Calculated properties

InGa2N2As in Cm, no. 8 / PET-OMat-S (machine-learned potential) / volume 17 Å³/atom
LiCuGa2O4 in P-6m2, no. 187 / PBEsol / mean electron mass 0.36 m_e
In2SSe2 in Cm, no. 8 / SevenNet-0+D3(BJ) (machine-learned potential) / highest zone-centre vibration of the computed cell 310.7 cm⁻¹
Sb2SnSe5 in P1, no. 1 / PET-OMAD-S+D3(BJ) (machine-learned potential) / volume 28 Å³/atom
Zr2AuCu in P4/mmm, no. 123 / AM05 / energy of formation -0.3 eV/atom
CdSn3Te4 in P4/mmm, no. 123 / HSE06 (remark: without LO-TO splitting) / top optical phonon 114 cm-1
KBaHf2O6 in Fm-3m, no. 225 / r²SCAN / density of states within about 0.2 eV of the Fermi level 0.623 states/eV per atom
La2Rh in R-3m, no. 166 / LDA / density of states within about 0.2 eV of the Fermi level 1.048 states/eV per atom / mean Fermi velocity 3.796 10⁵ m/s
zinc blende InSb, +1.5% biaxial strain in the (111) plane / LDA / volume 34 Å³/atom; vs expt.: unstrained InSb (F-43m): volume 33.85 Å³/atom (diffraction)
Hf3SiO8 in P-43m, no. 215 / PBEsol / static permittivity 19
BaSe3 in Aea2, no. 41 / r²SCAN / hole mass (harmonic mean over directions) 0.675 m_e / highest zone-centre vibration of the computed cell 262.2 cm⁻¹
BeCdO2 in I-42d, no. 122 / r²SCAN / lowest optical phonon at the zone centre (negative if imaginary) 124.5 cm⁻¹ / mean lattice thermal conductivity at 300 K 8.888 W/(m K) / lattice thermal conductivity across the c axis at 300 K 9.200 W/(m K) / lattice thermal conductivity along the c axis at 300 K 8.266 W/(m K) / mean lattice thermal conductivity at 300 K with a single isotope of each element 9.094 W/(m K)